Simulation summary

Within PBEsol, Ag2SnSeSTe in Cc, No. 9 is found to have a formation energy of -0.16 eV/atom.
rhombohedral BN (uniaxial strain ε = +2% along [11-20]) was studied in r²SCAN+rVV10, where its calculated band gap equals 4.51 eV. Experiment gives unstrained BN (3-layer polytype, R3m) an optical gap of 5.95 eV (8 K, micro-photoluminescence).